First-principles data

Formula & Space group & Case & lab value & Method & Result \\
\hline
cubic Hg2LaMg & No. 225 & uniaxially strained by +2% along [110] & - & r²SCAN & calculated band gap 0.00 eV \\
rock-salt tantalum carbide & No. 225 & uniaxially strained by -1.5% along [111] & unstrained TaC (Fm-3m): volume = 11.04 Å³/atom (diffraction) & GGA-PBEsol & volume 10.9 Å³ per atom \\